Calculated properties

- Ta₂W₃CrC₆ (Cm): PBEsol Cr-site bond length averaged over the 6 nearest neighbours 2.157 Å
- B2 AlRu (Pm3̄m): optB86b-vdW DOS within ~0.2 eV of EF 0.799 states/eV per atom, mean Fermi speed 5.532 10⁵ m/s
- delta-NbN: MACE-MPA-0 (machine-learned potential) Hill shear modulus 63.72 GPa, Hill-averaged Young's modulus 179.8 GPa, elastic tensor component C11 635.3 GPa, elastic tensor component C12 184.8 GPa, elastic tensor component C44 17.07 GPa, Hill-averaged Poisson ratio 0.411; vs experimental value: shear modulus 165 GPa (Voigt average of elastic constants measured by neutron scattering), Young's modulus 400 GPa (sound velocity), C11 608 GPa (295 K, neutron scattering), C12 134 GPa (295 K, neutron scattering), C44 117 GPa (295 K, neutron scattering), Poisson's ratio 0.26 (sound velocity)
- PbCdPF (P4/nmm), on the lattice of CaCdPF: rVV10 mean distance to the closest neighbouring atom 2.603 Å, Pb-site bond length averaged over the 4 nearest neighbours 2.513 Å
- V₄InC₃ (P6₃/mmc): PET-OMAD-S (machine-learned potential) lowest optical-branch frequency at the BZ center (negative for an imaginary mode) 57.36 cm⁻¹
- MgSiN₂ (R3m): HSE06 theoretical band gap 2.8 eV; vs experimental value: MgSiN2 (wurtzite-type superstructure, orthorhombic, Pna21): band gap 5.6 eV (powder, X-ray absorption and emission spectroscopy)
- CaMgPt₆O₈ (Pm3̄): PBE formation energy from the elements -0.9 eV/atom
- VW₃ (Cmmm): PBEsol maximum first-shell W–neighbour separation r_max 3.153 Å
- Co₂NiCu₂ (P3m1), +1.5% uniaxial strain along [0001]: PET-OMat-S (machine-learned potential) volume 11 A^3/atom
- LaLiOS (P4/nmm): r²SCAN (remark: doubtful: it includes the strain energy of another functional's geometry) formation energy from the elements -2.7 eV/atom
- Sb2Te3 (Pnma): PBE+D3(BJ) (remark: without LO-TO splitting) ω_max(Γ) 166 cm⁻¹; vs experimental value: Sb2Te3 (rhombohedral): highest zone-centre phonon 165 cm⁻¹ (A1g mode)
- Bi₃AsSe₆, 2D sheet, +4.8% uniaxial strain along a shortest lattice vector, other dimensions held: r²SCAN me* 0.14 m₀
- cubic perovskite KNiF₃, -0.75% biaxial strain in the (001) plane: MACE-MPA-0 (machine-learned potential) (remark: not the ground state) elastic strain energy 0.647 meV atom⁻¹, mean in-plane stress σ∥ (positive = tensile) -1.052 GPa
- c-ZrO₂: MACE-MPA-0 (machine-learned potential) speed of sound (longitudinal, polycrystalline) 7.555 km s⁻¹, polycrystalline transverse sound velocity 3.707 km s⁻¹, Debye temperature from elastic constants 550.1 K; vs experimental value: ZrO2 (phase not stated): longitudinal speed of sound 7020 m/s (ceramic, sample density 5.70 g/cm3), transverse speed of sound 3660 m/s (ceramic, sample density 5.70 g/cm3)
- wurtzite ZnSe (P63mc): SevenNet-0 (machine-learned potential) bulk modulus B 58 GPa; vs experimental value: ZnSe (F-43m): bulk modulus 62.5 GPa
- orthorhombic SnS (Pnma): rev-vdW-DF2 theoretical band gap 0.8 eV; vs experimental value: band gap 1.1 eV
- RuFe (Cmmm): SevenNet-l3i5 (machine-learned potential) lowest optical-branch frequency at the BZ center (negative for an imaginary mode) -88.79 cm⁻¹
- Nb4Pt3P8 (P-4m2): PET-OMat-S (machine-learned potential) (remark: without LO-TO splitting) ω_max(Γ) 347 cm⁻¹
- InGaPAs (R3m), +1.2% biaxial strain in the (0001) plane: LDA (remark: without LO-TO splitting) ω_max(Γ) 319 cm⁻¹
- TaSnSe₄, 2D sheet: PBEsol a-axis lattice constant 3.589 Å, cell length b 12.94 Å, mean distance to the closest neighbouring atom 2.623 Å, vertical distance between the top and bottom atoms 3.449 Å, shortest Ta nearest-neighbour distance 2.572 Å, maximum first-shell Ta–neighbour separation r_max 2.624 Å
- CdZnSSe (P3m1), +1% biaxial strain in the (0001) plane: HSE06@PBE theoretical lowest direct bandgap 1.460 eV; vs experimental value: Cd0.5Zn0.5S0.5Se0.5 (wurtzite, P63mc): band gap 2.43 eV (film, 300 K, optical transmission)
- aragonite-type LaBO₃, at 1.5 GPa: PBEsol (remark: without LO-TO splitting) ω_max(Γ) 1367 cm⁻¹
- cubic ZrN: r²SCAN DOS within ~0.2 eV of EF 0.326 states/eV per atom, mean Fermi speed 10.40 10⁵ m/s, Hill shear modulus 157.3 GPa, Hill-averaged Young's modulus 393.8 GPa, elastic tensor component C11 562.0 GPa, elastic tensor component C12 115.5 GPa; vs experimental value: shear modulus 160 GPa, Young's modulus 510 GPa (fcc), C11 471 GPa (295 K, neutron scattering), C12 88 GPa (rock salt)
- zincblende GaBi, -3% biaxial strain in the (110) plane, other dimensions held: PET-MAD-S 1.6 (machine-learned potential) lowest optical-branch frequency at the BZ center (negative for an imaginary mode) 200.2 cm⁻¹